First-principles data

crystal	space group	theory	V/N [Å3/atom]	expt.
MnTlAs	P4/nmm	r2SCAN+rVV10	24	-
Sr2CoH6	Fm-3m	r²SCAN	11	-
PdGeS3	C2/m	rev-vdW-DF2	22	-
Cd5B3O9F	Cm	r²SCAN	12	volume 12.13 Å³/atom (293 K, diffraction)
Zn2RbSb2	I4/mmm	r²SCAN	29	-
Rb3Ga4SbBr12	I23	r2SCAN+rVV10	33	-
RhMg2B6	Pmma	r²SCAN	9	-
LuTiO3Br	C2/m	optB86b-vdW	15	-